DFT results

LiScF4 (space group I41/a) by hybrid DFT (HSE06) → calculated VBM–CBM gap 8.85 eV
clinopyroxene magnesium metagermanate by hybrid DFT (HSE06) → calculated VBM–CBM gap 4.59 eV; vs experiment: MgGeO3 (Pbca): optical gap = 5.68 eV (polycrystal, 295 K, diffuse reflectance)